DFT results

ZrIrCo (Imma) | PET-OMat-S (machine-learned potential) | volume 15.4 Å³ per atom
Fe2La2O3S2 (I4/mmm), uniaxially strained by +2.4% along [110], zero transverse strain | r2SCAN (remark: doubtful: the average over energy may be far from the value at the Fermi level itself, and can even change the other way) | density of states within about 0.2 eV of the Fermi level 0.269 states/eV per atom
BiAgS (P1), under an applied pressure of 8 GPa | BEEF-vdW | calculated band gap 0.00 eV
AlWO4 (C2/m), (100)-plane biaxial strain: +2% | HSE06 | longest distance from W to its first shell of neighbours 2.043 Å | strain normal to the (100) plane -1.919 %
TiFeCoGe (F-43m) | MACE-MPA-0 (machine-learned potential) | shear modulus (Hill average) 90.64 GPa | Young's modulus (Hill average) 239.9 GPa | elastic constant C11 308.5 GPa | elastic constant C12 185.5 GPa | elastic constant C44 117.5 GPa | Poisson's ratio (Hill average) 0.324
BiInNaH (P63mc) | PBEsol | energy of formation -0.10 eV per atom
LaGaAsBi (C2221), under an applied pressure of 2 GPa | v2-sregTM | density of states within about 0.2 eV of the Fermi level 0.077 states/eV per atom
GaCrF6 (R-3) | PBEsol | lowest optical phonon at the zone centre (negative if imaginary) 139.5 cm⁻¹
MgZrPd2 (P4/mmm) | PET-MAD-S 1.6 (machine-learned potential) | energy of formation -0.69 eV per atom
Al6NiIr3Co2 (Pm) | PBEsol | volume 12.5 Å³ per atom
Ga6NP5 (P3m1) | OFR2 | calculated band gap 0.00 eV
ZrPbP2O8 (C2/m), cell parameters taken from BaZrP2O8 | HSE06 | calculated band gap 5.62 eV
NaZn4As3 (R-3m), -0.8% uniaxial strain along [11-20] | PET-OMat-S (machine-learned potential) | energy relative to the unstrained cell 0.280 meV/atom | uniaxial stress, positive in tension -0.564 GPa
C5FeO5 (C2/c), +2.4% biaxial strain in the (100) plane | r2SCAN+D3(BJ) | volume 15.6 Å³ per atom [observed: unstrained C5FeO5 (C2/c): volume = 16.01 Å³/atom (diffraction)]
CoCa3O (Pm-3m), magnetic moments in a 120° spiral | HISS (remark: doubtful) | energy relative to the parallel start 35.91 meV per Co atom
C6H6Cl6FeO9Ru2 (P-1) | rVV10 | volume 15.8 Å³ per atom [observed: volume = 16.04 Å³/atom (120 K, diffraction)]
NbMoS4 (P-6m2) | PBEsol+DMFT | largest lasting moment of a d shell in the paramagnet 0.209 μB | largest instantaneous moment of a d shell 1.689 μB | mass enhancement of the quasiparticles 1.130
Ga6Co5Os (Immm) | r2SCAN | density of states within about 0.4 eV of the Fermi level 0.404 states/eV per atom
zinc-blende lead telluride (F-43m) | LDA (remark: doubtful: the gap is so narrow that the bands may be inverted) | hole mass (harmonic mean over directions) 0.394 m_e [observed: PbTe (rock salt, Fm-3m): hole mass = 0.2 m_e]
BaSr3La2O6 (C2) | r2SCAN | density of states within about 0.4 eV of the Fermi level 0.255 states/eV per atom
PdTe5 (Cmmm) | PBEsol | energy of formation -0.14 eV per atom
Ni8Co2Rh (C2/m) | PET-OMat-S (machine-learned potential) | lowest optical phonon at the zone centre (negative if imaginary) 142.2 cm⁻¹
Pd3V (P63/mmc) | OFR2 | net moment 0.28 μB per atom
BiLi5O5 (C2/m) | LDA | mean electron mass 0.51 electron masses